Calculated properties

Q: What does HSE give for wolframite-type GaTaO4 (P2/c) (-1.2% biaxial strain in the (001) plane)?
A: The calculated bandgap is 5.20 eV.
Measurements on unstrained GaTaO4 (P2/c) find a band gap of 4.61 eV (powder, diffuse reflectance).

Task: estimate the HSE result for Mo2TiTa3 (No. 123).
Answer: average DOS within approximately ±0.2 eV of the Fermi level 0.824 states/eV per atom

Q: What does GGA-PBEsol give for FePTe (No. 14)?
A: The lowest ω_opt(Γ) (< 0 if imaginary) is 110.4 cm-1.

Q: What does SG4 give for Sn2InPtBa (No. 44) (remark: without LO-TO splitting)?
A: The highest optical phonon frequency at Γ is 183 cm-1.

Q: What does GGA-PBEsol give for Ca4PCl5 (C2/m) (-2% uniaxial strain along [100])?
A: The static dielectric constant κ is 7.6.

Task: estimate the DFT-LDA result for PtRu (No. 123) (remark: without LO-TO splitting).
Answer: highest optical phonon frequency at Γ 216 cm-1

Task: estimate the GAM result for SrRu2O6 (P-31m) (+1.6% biaxial strain in the (10-10) plane).
Answer: average volume per atom 14.4 Å3/atom

Q: What does TASK give for GaCsNH (No. 156)?
A: The CBM effective mass is 0.45 m₀.